Simulation summary

rVV10 gives C₇H₁₀O₅ (P2₁, #4) (under 2 GPa pressure) a V/N of 8 Å³ per atom. As measured, C7H10O5 (P21) at ambient pressure has a volume of 9.03 Å³/atom (100 K, diffraction).
r²SCAN gives AuInGa4Se8 (P-42m) a V/N of 25 Å³ per atom.
PET-OMat-S (machine-learned potential) gives Zr₄MoC₄ (I4/m, #87) a V/N of 14 Å³ per atom.
BEEF-vdW predicts that Pt₁₀InPb (Pmmm, #47) has a V/N of 17 Å³ per atom.
r²SCAN gives MnInSi (Pnma, #62) a V/N of 15 Å³ per atom.
PET-OMAD-S (machine-learned potential) predicts that Mg₂Al (C2/c, #15) has a V/N of 20 Å³ per atom.
CHGNet 0.3.0+D3(BJ) (machine-learned potential) gives ScGaNb₂O₈ (P1̄, #2) a V/N of 11 Å³ per atom.
HSE gives double perovskite Cs₂NaYbCl₆ (under biaxial strain of +1.2% in the (001) plane) a V/N of 32 Å³ per atom.